## KBeSb (No. 194)
PET-MAD-S 1.6 (machine-learned potential) results
mean atomic volume: 27.8 Å³ per atom

## hexagonal HgO
r²SCAN+D3(BJ) results
mean atomic volume: 16.2 Å³ per atom
lab value: HgO (Imm2): volume 16.13 Å³/atom (diffraction)

## Pb5C2Ge2Sn (R3m)
PET-MAD-S 1.6 (machine-learned potential) results
mean atomic volume: 25.9 Å³ per atom

## alpha-PbO2-type GeO2
CHGNet 0.3.0+D3(BJ) (machine-learned potential) results
mean atomic volume: 9.4 Å³ per atom
lab value: GeO2 (P42/mnm): volume 9.23 Å³/atom (diffraction)

## HfCrC2 (No. 123)
DFT-r2SCAN results
remark: not the ground state
mean atomic volume: 11.0 Å³ per atom

## ordered Ge0.3Si0.7 (No. 160), biaxially strained by +1.5% in the (0001) plane
Tersoff (force field) results
mean atomic volume: 21.2 Å³ per atom

## RuNiSi4 (No. 166), pressure: 2.5 GPa
DFT-PBEsol results
mean atomic volume: 13.7 Å³ per atom

## VFe6Ge6 (No. 191)
DFT-PBE results
mean atomic volume: 13.4 Å³ per atom

## MgSiSb2 (R3m)
DFT-PBE results
mean atomic volume: 31.5 Å³ per atom

## RuAsI (No. 187)
rev-vdW-DF2 results
mean atomic volume: 22.5 Å³ per atom

## MgZnGe2O6 (R3), +1% biaxial strain in the (0001) plane
rigid-ion Morse (force field) results
mean atomic volume: 10.0 Å³ per atom

## hexagonal Li3Sb (No. 194), pressure: 1.5 GPa
PBE+D3 results
mean atomic volume: 18.2 Å³ per atom
lab value: Li3Sb (P63/mmc) at ambient pressure: volume 19.88 Å³/atom (diffraction)